When Sn5MgO6 (Cm, no. 8) is calculated with r2SCAN+D3(BJ), the a-axis lattice constant is 10.81 Å, the b-axis lattice constant is 5.372 Å, the c-axis lattice parameter is 7.169 Å, the theoretical density is 5.819 g/cc, the average nearest-neighbor distance is 2.110 Å and the interaxial angle β in the conventional cell is 101.9 °.
When zinc-blende ZnS (-3.6% (001) biaxial strain, out-of-plane dimension fixed) is calculated with PBEsol, the lowest optical-branch frequency at the BZ center (negative for an imaginary mode) is 311.7 cm-1.
We ran LAK on Zn2CdMg3O6 (Cm, no. 8) (-1% equibiaxial strain in (001)) (remark: doubtful) and found that its orientationally averaged effective hole mass (harmonic average) is 1.157 m_e.
When Ni2PtFe (P3m1, no. 156) is calculated with PBE, the average volume per atom is 12.6 Å³ per atom.
When B2 MoW (Pm-3m, no. 221) (ε_[111] = -4.5%, uniaxial) is calculated with PBEsol, the DOS within ~0.2 eV of E_F is 0.523 states/eV per atom, the energy difference ΔE with respect to the unstrained lattice is 39.77 meV per atom and the stress along the uniaxial loading direction (positive for tension) is -19.12 GPa.
We ran PBE+U on GaFeAg2F7 (Imma, no. 74) and found that its average volume per atom is 14.2 Å³ per atom.
We ran SCAN on indium monoselenide (I4/mcm, no. 140) (remark: doubtful: it includes the strain energy of another functional's geometry) and found that its formation energy per atom is -0.52 eV/atom. When InSe (phase not stated) is measured, the formation enthalpy is -118 kJ/mol (298.15 K).
We ran r2SCAN on Ti3HfO8 (P2/c, no. 13) (P2/c chemical order, 50% hetero-pairs) and found that its calculated electronic band gap is 2.80 eV.
When hexagonal La2O3 (P-3m1) (+3% biaxial strain in the (0001) plane) is calculated with GW (G0W0@PBE), the calculated electronic band gap is 4.81 eV. Experiment gives unstrained La2O3 (P-3m1) a band gap of 6.0 eV (approximate).
We ran PBE on gallium antimonide and found that its VRH shear modulus G is 28.78 GPa and its VRH-averaged elastic modulus E is 70.83 GPa. In the lab, it shows a shear modulus of 34.2 GPa (isotropic average of measured elastic constants) and a Young's modulus of 85 GPa (polycrystal, 298 K).
We ran PBE on SnGe9 (R3m, no. 160) (ε_[1-100] = -1.2%, uniaxial) (remark: doubtful: the k-mesh, or the interpolation on it, may be too coarse) and found that its DOS within ~0.2 eV of E_F is 0.041 states/eV per atom.
We ran r2SCAN on Ti2HfSr3O9 (P4/mmm, no. 123) (pressurized to 5 GPa) and found that its effective mass of electrons is 0.65 m_e.
When diamond cubic tin (-1.5% equibiaxial strain in (001)) is calculated with PBEsol, the DOS within ~0.2 eV of E_F is 0.068 states/eV per atom, the energy difference ΔE with respect to the unstrained lattice is 2.901 meV per atom and the mean in-plane stress (negative in compression) is -0.923 GPa.
When IrRu2Nb (Fm-3m, no. 225) is calculated with SevenNet-0 (machine-learned potential), the average volume per atom is 14.9 Å³ per atom.
When ZnCdTe2 (P-4m2, no. 115) (ε_[001] = -0.8%, uniaxial) is calculated with MS2, the average volume per atom is 30.8 Å³ per atom.
We ran rVV10 on a two-dimensional structure of MoWO6 (+3% in-plane biaxial strain) (remark: doubtful) and found that its E_vac − E_CBM is 7.12 eV.
We ran rSCAN on ZnCdSSe (Cm, no. 8) and found that its effective mass of electrons is 0.13 m_e.
When AuNi4In3 (P-6m2) is calculated with LDA, the DOS within ~0.2 eV of E_F is 1.165 states/eV per atom, the spin polarization near the Fermi level is -55.27 % and the largest on-site spin moment is 0.521 μB.
We ran PBEsol on cubic strontium hafnate (remark: doubtful) and found that its orientationally averaged effective hole mass (harmonic average) is 1.243 m_e.
We ran PBEsol on Au4N3Cl3 (C2) and found that its average volume per atom is 18.7 Å³ per atom.
We ran PBEsol on SrBaNBr (R3m, no. 160) (ε_[0001] = +1.2%, uniaxial) and found that its mean ε_trans is -0.307 %.
We ran LDA on wurtzite aluminum arsenide (P63mc, no. 186) (ε_[1-100] = +1.5%, uniaxial) and found that its a-axis lattice constant is 4.022 Å, its c-axis lattice parameter is 6.531 Å, its theoretical density is 3.737 g/cc, its average nearest-neighbor distance is 2.446 Å, its minimum distance from Al to its nearest neighbors is 2.446 Å and its longest Al–neighbour distance in the first coordination sphere is 2.456 Å. As measured, unstrained AlAs (zincblende, F-43m) has a density of 3.76 g/cm³.
We ran PBE on MnP-type chromium phosphide (Pnma, no. 62) (remark: doubtful: it includes the strain energy of another functional's geometry) and found that its formation energy per atom is -0.53 eV/atom. In the lab, CrP (Pnma) shows a formation enthalpy of -106.7 kJ/mol (298 K).
When Sn4PbTe5 (I4/mmm, no. 139) (+3% (100) biaxial strain, out-of-plane dimension fixed) is calculated with r2SCAN, the average nearest-neighbor distance is 3.220 Å, the minimum distance from Te to its nearest neighbors is 3.203 Å and the longest Te–neighbour distance in the first coordination sphere is 3.367 Å.
When omega-phase titanium is calculated with spline MEAM (force field) (remark: without LO-TO splitting), the highest-frequency Γ mode without LO–TO splitting is 212 cm-1.
When CSi11 (C222, no. 21) is calculated with PBEsol, the average volume per atom is 14.0 Å³ per atom.
When antifluorite lithium selenide (Fm-3m, no. 225) (+1.5% (110) biaxial strain, out-of-plane dimension fixed) is calculated with PBE (remark: without LO-TO splitting), the highest-frequency Γ mode without LO–TO splitting is 329 cm-1.
When Sn6Mn6Sc (P6/mmm, no. 191) (magnetic moments reversed on every other (10-11) plane) is calculated with PBE, the DOS within ~0.4 eV of E_F is 0.829 states/eV per atom and the largest on-site spin moment is 3.171 μB. Experiment gives Sn6Mn6Sc (P6/mmm) an ordered moment of 2.15 μB (for Mn, roughly, at 2 K, by neutron diffraction).
We ran PBE on indium fluoride (Pm-3m, no. 221) (-1% equibiaxial strain in (110)) and found that its lowest optical-branch frequency at the BZ center (negative for an imaginary mode) is 88.71 cm-1.
We ran TPSS on wurtzite magnesium sulfide and found that its effective mass of electrons is 0.27 m_e.
When Ge2NPO (Cc, no. 9) (+2.4% equibiaxial strain in (001)) is calculated with PBEsol (remark: doubtful), the orientationally averaged effective hole mass (harmonic average) is 1.817 m_e.
When InBN2 (P3m1, no. 156) is calculated with PBEsol, the average volume per atom is 10.4 Å³ per atom.